DFT results

Sr3HfSn2O9 (P4/mmm) / HSE06@PBE / calculated minimum direct energy gap: 4.042 eV
ordered InSe0.5S0.5, isolated sheet / hybrid DFT (HSE06) / calculated minimum direct energy gap: 3.033 eV
Ga7Te10 (R32, no. 155), +1.2% strain applied along the [1-100] axis / HSE06@PBE / calculated minimum direct energy gap: 1.611 eV
ordered In0.5Ga0.5Se (R3m, no. 160) / PBE+D3(BJ) / calculated minimum direct energy gap: 0.327 eV
MgZn5O6 (P3m1, no. 156) / DFT (PBEsol) / calculated minimum direct energy gap: 0.932 eV
BiSbSe3 (Cm) / PBE+D3(BJ) (remark: doubtful: the gap is so narrow that the bands may be crossed or inverted) / calculated minimum direct energy gap: 0.156 eV
NaNCO (R3m, no. 160), +0.8% strain applied along the [0001] axis / DFT (PBE) / calculated minimum direct energy gap: 4.577 eV
PbGe3Se4 (Pm, no. 6), -1.5% (001) biaxial strain / B3LYP / calculated minimum direct energy gap: 1.896 eV
tetragonal perovskite potassium metaniobate, +2.4% strain applied along the [100] axis / GW (G₀W₀@LDA) / calculated minimum direct energy gap: 3.580 eV
silver metaniobate (Cmcm, no. 63), uniaxial strain ∥ [001]: +1%, transverse dimensions constant / DFT (PBEsol) / calculated minimum direct energy gap: 0.886 eV [measured: unstrained AgNbO3 (Pbcm): band gap 2.8 eV (polycrystal, UV-vis absorption)]
ordered Sn0.25Si0.75O2 (C2, no. 5), uniaxial strain ∥ [010]: +3%, transverse dimensions constant / DFT (PBEsol) / calculated minimum direct energy gap: 3.537 eV
Sn3GeSi2N8 (Pm, no. 6) / r2SCAN+D3(BJ) / calculated minimum direct energy gap: 1.416 eV
Zn2Ga2O5 (P6_3/mmc, no. 194), constrained to the Zn2In2O5 lattice / DFT (PBE) / calculated minimum direct energy gap: 0.520 eV
potassium hexabromoselenate(IV) (Fm-3m, no. 225), +0.5% (001) biaxial strain / PBE0@PBE / calculated minimum direct energy gap: 3.692 eV
MgGe2ZrO5 (P3m1, no. 156), -0.75% (0001) biaxial strain / HSE06@PBE / calculated minimum direct energy gap: 2.577 eV
zirconium(IV) oxide (P4_2/nmc, no. 137), -1% strain applied along the [100] axis / HSE06@PBE / calculated minimum direct energy gap: 6.173 eV [measured: ZrO2 (tetragonal, P42/nmc): smallest direct gap 5.87 eV (film, nanostructure, 5 nm layers in Al2O3 nanolaminate, Al2O3 absorption subtracted, optical transmission and reflection)]
ordered GeS0.5Se0.5 (Pmn2_1, no. 31), +2.4% (010) biaxial strain / GW (G₀W₀@PBE) / calculated minimum direct energy gap: 1.558 eV [measured: unstrained GeS0.5Se0.5 (alloy, Pnma): smallest direct gap 1.38 eV (polarised absorption and photoreflectance)]
GaInO3 (R-3c) / hybrid DFT (HSE06) / calculated minimum direct energy gap: 3.147 eV [measured: GaInO3 (β-Ga2O3 type, C2/m): band gap 3.3 eV (approximate)]
tetragonal PbTiO3 (P4mm), -1% biaxial strain in the (001) plane / PBE0 / calculated minimum direct energy gap: 4.621 eV
wurtzite aluminium nitride / DFT (PBEsol) / calculated minimum direct energy gap: 4.266 eV [measured: band gap 6.2 eV (adamantine, 300 K)]
KScZr2O6 (Amm2, no. 38) / HSEsol / calculated minimum direct energy gap: 5.584 eV
BaSrFeH6 (F-43m, no. 216) / hybrid DFT (HSE06) / calculated minimum direct energy gap: 3.389 eV
Ba3SnTa2O9 (P6_3/mmc, no. 194) / HSE06@PBE / calculated minimum direct energy gap: 3.370 eV
MoSTe (R3m, no. 160) / DFT (PBEsol) / calculated minimum direct energy gap: 1.498 eV
La2Y2Al2O9 (P3m1) / DFT (PBE) / calculated minimum direct energy gap: 1.953 eV
HfPtS2Se2 (P3m1), +1% uniaxial strain along [1-100] / DFT-LDA / calculated minimum direct energy gap: 1.141 eV
ordered AlP0.75As0.25 (Amm2, no. 38), -1% (001) biaxial strain / DFT (PBE) / calculated minimum direct energy gap: 1.472 eV
PbAl2ZrO6 (P4/mmm, no. 123) / PBE0@PBE / calculated minimum direct energy gap: 4.748 eV
tin(IV) oxide (P4_2/nmc, no. 137) / hybrid DFT (HSE06) / calculated minimum direct energy gap: 2.292 eV [measured: SnO2 (P42/mnm): band gap 3.6 eV (n-type)]
germanium(II) selenide (P6_3mc, no. 186) / rev-vdW-DF2 / calculated minimum direct energy gap: 1.216 eV [measured: GeSe (orthorhombic layered, Pnma): smallest direct gap 1.21 eV (300 K, photoreflectance)]
Li6PBi (P-6m2), +0.75% biaxial strain in the (0001) plane / PBE0 / calculated minimum direct energy gap: 2.279 eV
tetragonal strontium zirconium trioxide / PW91 / calculated minimum direct energy gap: 3.629 eV